Simulation summary

| formula | symmetry | system | method | result | expt. |
|---|---|---|---|---|---|
| Na6MnCl8 (sodium manganese chloride) | Fm-3m, No. 225 | - | r2SCAN | cell volume per atom 23 Å³ per atom | volume 23.59 Å³/atom (diffraction) |
| Ac4NiMn3O12 (actinium nickel manganese oxide) | R-3c, No. 167 | - | r2SCAN+U | largest site-resolved magnetic moment 3.23 μB; magnetization 0.61 T; absolute spin polarisation at the Fermi level 100 %; lowest energy among non-FM spin configurations, referenced to FM 67 meV per magnetic atom | - |
| Rb2PtAs2 | Cmmm | - | a learned potential, which relaxed it where DFT didn't | MLIP-relaxed volume 29.21 Å³ per atom; formation energy (MLIP relaxation, no DFT) -0.436 eV per atom; MLIP hull distance at the MLIP-optimized geometry 86 meV atom⁻¹ | - |
| MgBe2Nb2S6 (magnesium beryllium niobium sulfide) | Pm, No. 6 | metal: Li | r2SCAN | cathodic limit vs. Li 1.60 V; Q_red (first step, Li uptake) 35 mAh/g | - |
| NaCu2InI6 (sodium copper indium iodide) | Pm, No. 6 | - | HSE06 | calculated Eg (direct) 0.59 eV | - |
| CsYO2 (cesium yttrium oxide) | R-3m, No. 166 | - | PBE | E_f -2.6 eV per atom | - |
| ZrCo2CuB2 (zirconium cobalt copper boride) | Cmmm, No. 65 | - | r2SCAN | ρ 7.73 g/cm³; energy relative to the most stable decomposition products 242 meV atom⁻¹; cohesive energy Ec 5.53 eV per atom; DOS(EF) 0.51 per eV per atom | - |
| CrO(OH) (chromium oxyhydroxide) | P2_13, No. 198 | - | r2SCAN+rVV10 | magnetization M 0.8 μ_B/atom | - |